Crystal; Symmetry; Theory; Volume [Å³/atom]; experimental value
Ba₁₅PbZr₁₂Ti₄O₄₈; R3m, No. 160; r2SCANh; 14; -
La3Cu2; R-3; r²SCAN; 27; -
Bi₂GeTe₄; R3̄m, No. 166; vdW-DF-cx; 32; volume = 29.61 Å³/atom (diffraction)
BiV3O9; C2221; r²SCAN; 15; -
LuPdGa2; Cmcm; r2SCAN+rVV10; 17; -
Ca2FeTaO6; P21/c; r2SCAN+U; 12; -
RbPdCd₃; Imma, No. 74; r²SCAN; 29; -
anti-Th3P4-type La₄Sb₃; -; r2SCANh; 33; volume = 31.89 Å³/atom (diffraction)